First-principles data

PBEsol+U+SOC gives VGaF6 in R-3 (+2.25% biaxial strain in the (0001) plane) a total magnetic moment per atom of 0.25 μ_B/atom.

LDA+U predicts that CaMnS₂O₈ in C2/m, monoclinic has a total magnetic moment per atom of 0.42 μ_B/atom.

WC gives SrVF₆ in R3̄m, rhombohedral (on the lattice of BaVF6) a total magnetic moment per atom of 0.12 μ_B/atom.

HSE12s gives MnFeGa in I4mm, tetragonal a total magnetic moment per atom of 2.35 μ_B/atom.

WC gives Heusler Co₂MnGa in Fm3̄m, cubic (+2% biaxial strain in the (111) plane) a total magnetic moment per atom of 1.03 μ_B/atom. Experimentally, unstrained Co2MnGa (L21 full Heusler, Fm-3m) has a saturation moment per atom of 1 μB (single crystal, SQUID magnetometry).

HSE06 gives MgFe₂O₃ in C2/m, monoclinic (at 3 GPa) (remark: not the ground state; doubtful) a total magnetic moment per atom of 0.00 μ_B/atom.

v2-sregTM predicts that RuCoPbO6 in P312 (at 2 GPa) has a total magnetic moment per atom of 0.14 μ_B/atom.

optB86b-vdW gives CrRu2Pb in R-3m a total magnetic moment per atom of 0.00 μ_B/atom.

AM05 predicts that MnNi in Pmma, orthorhombic (on the lattice of MnPt) has a total magnetic moment per atom of 0.00 μ_B/atom.

HISS predicts that SrRuPb₂O₆ in R3̄, rhombohedral has a total magnetic moment per atom of 0.20 μ_B/atom.

LDA gives FeMn₄ in I4/m, tetragonal (at 8 GPa) a total magnetic moment per atom of 0.00 μ_B/atom.

r²SCAN+rVV10 predicts that VPt3 in Pm-3m (+1.5% uniaxial strain along [001]) (remark: doubtful) has a total magnetic moment per atom of 0.33 μ_B/atom. As measured, unstrained VPt3 (Pm-3m) has a saturation moment per atom of 0.025 μB (4.2 K, high-field magnetization to 150 kOe).

MGGAC predicts that Ca₂Rh₃Co in R3̄m, rhombohedral has a total magnetic moment per atom of 0.35 μ_B/atom.

PBEsol+SOC predicts that TaFeNi₂ in I4/mmm, tetragonal has a total magnetic moment per atom of 0.45 μ_B/atom.

MVS gives Fe₃Sn in Immm, orthorhombic a total magnetic moment per atom of 1.87 μ_B/atom. When Fe3Sn (P63/mmc) is measured, the saturation moment per atom is 1.7 μB (single crystal, 2 K, SQUID magnetometry).

PBEsol+U gives CsKMnF₂Cl₄ in I4̄m2, tetragonal a total magnetic moment per atom of 0.33 μ_B/atom.

v2-sregTM gives Ba2RuAlO6 in Fm-3m (+4.5% shear strain between [110] and [001]) (remark: not the ground state) a total magnetic moment per atom of 0.30 μ_B/atom.

PBEsol gives Co3CuAl2 in P4mm (-1.5% biaxial strain in the (001) plane) a total magnetic moment per atom of 0.40 μ_B/atom.

PBEsol+SOC gives FeMn2Pt2Ni4 in Immm (remark: not the ground state) a total magnetic moment per atom of 1.11 μ_B/atom.

PBEsol gives SrCrF₆ in P312, trigonal (on the lattice of SrMoF6) a total magnetic moment per atom of 0.25 μ_B/atom.

HSE03 gives Mg₃Pt₆CoNi₂ in C2/m, monoclinic (remark: doubtful) a total magnetic moment per atom of 0.45 μ_B/atom.

PBEsol predicts that CaInCrF₆ in P312, trigonal has a total magnetic moment per atom of 0.33 μ_B/atom.

DD-RSH-CAM gives MnZrO₃ in R3̄, rhombohedral a total magnetic moment per atom of 0.00 μ_B/atom.

LDA predicts that rhombohedral BFO in R3c, rhombohedral (-1% biaxial strain in the (10-10) plane) has a total magnetic moment per atom of 0.00 μ_B/atom. When BiFeO3 (perovskite) is measured, the saturation moment per atom is 0.01 μB (in a saturating field, 5 K, weak ferromagnetism of canted antiferromagnet, epitaxial film, SQUID magnetometry).

mBEEF gives HfMnRuRh in F4̄3m, cubic a total magnetic moment per atom of 1.12 μ_B/atom.

PBEsol gives VAu in P4/nmm, tetragonal a total magnetic moment per atom of 0.20 μ_B/atom.

HSE03 predicts that orthorhombic copper metagermanate (+1% biaxial strain in the (001) plane, other dimensions held) (remark: not the ground state) has a total magnetic moment per atom of 0.20 μ_B/atom.

HSE06 predicts that FeBe₃ in P4/mmm, tetragonal (+1.6% uniaxial strain along [110], other dimensions held) (remark: not the ground state; doubtful: it relaxed to a cell whose proportions differ from the given one's by over 8%) has a total magnetic moment per atom of 0.00 μ_B/atom.

LAK gives AlNiPt2 in P4/mmm a total magnetic moment per atom of 0.23 μ_B/atom.

PBEsol predicts that Ni2In-type MnCoGe (+3% uniaxial strain along [11-20], other dimensions held) has a total magnetic moment per atom of 0.96 μ_B/atom. Experiment gives unstrained MnCoGe (P63/mmc) a net moment of 0.927 μB/atom.

r2SCAN predicts that Fe5Ni in P4/mmm (-3% uniaxial strain along [001]) (remark: not the ground state) has a total magnetic moment per atom of 2.43 μ_B/atom.

HSE06 gives Ba₂CoSn in R3m, rhombohedral a total magnetic moment per atom of 0.31 μ_B/atom.